Computed values

crystal  space group  case  theory  computed VBM–CBM gap [eV]  measured
Ba4 Pt1  Pm-3m, cubic  -  HSE06  0.00  -
C1 Mn2 Sn2 Zr2  I4/mmm, tetragonal  -  HSE06  0.00  -
Cd1 O3 Pb1  R-3, rhombohedral  on the lattice of CdSnO3  B1WC  1.36  -
Ca2 Co1 Ni3  C2/m, monoclinic  +2.4% uniaxial strain along [010]  r²SCAN  0.00  -
Al3 As2 In4 P5  R3m, rhombohedral  -  SCAN+rVV10  1.28  -
Ga1 In1 P2  P3m1, trigonal  -  WC  0.60  Ga1 In1 P2 (alloy, F-43m): band gap 1.9 eV (295 K)
C10H18Br2N4Te2Sn  P-1  -  HSE12  4.07  -
C$_{4}$H$_{2}$N$_{2}$Te$_{4}$  P2$_{1}$/c, monoclinic  at 4.5 GPa  sX-LDA  0.00  -
chalcopyrite AgAlSe$_{2}$  -  +1% uniaxial strain along [001]  HSE03  2.12  unstrained AgAlSe2 (chalcopyrite, I-42d): band gap 2.55 eV
Mg2 O6 Sc1 W1  R3, rhombohedral  R3 order with 12% unlike pairs  revTPSS  0.00  -
3R-NbS$_{2}$  -  at 4 GPa  r²SCAN+D3(BJ)  0.00  NbS2 (2H, P63/mmc) at ambient pressure: band gap 0 eV (a metal, no gap)
In1 N2 Sc1  P-3m1, trigonal  P-3m1 order with 25% unlike pairs  revM06  3.17  -
Al1 Ga3 Mg2 Pt4  C2, monoclinic  -  BEEF-vdW  0.00  -
Cu1 Nb1 O3  C2/m, monoclinic  +4.5% uniaxial strain along [100], other dimensions held  HSE06  2.31  unstrained Cu1 Nb1 O3 (C2/m): band gap 1.89 eV (powder, diffuse reflectance)
Br3 Cl2 Ge1 I1 Rb2  P1, triclinic  Cm order with 40% unlike pairs  PBE0  2.07  -
Mg6 Se1 Te5  C2/m, monoclinic  -2.4% uniaxial strain along [010]  HSE06  1.00  -